Simulation summary

DFT (PBEsol) run on ordered Ba0.5Ca0.5TiO3 [#225], (001) plane strained biaxially by -1.2% finished: volume = 11.9 Å³/atom
SevenNet-l3i5 (machine-learned potential) run on calcium aluminum zirconium oxide CaAl2ZrO6 [#155] finished: volume = 10.1 Å³/atom
PET-OMat-S (machine-learned potential) run on ScMn6Ge6 [P6/mmm], +1% uniaxial strain along [1-100] finished: volume = 14.3 Å³/atom; vs measured: unstrained ScMn6Ge6 (P6/mmm): volume = 14.33 Å³/atom (diffraction)
DFT (PBE) run on β-CoGa finished: volume = 12.0 Å³/atom; vs measured: volume = 11.92 Å³/atom (diffraction)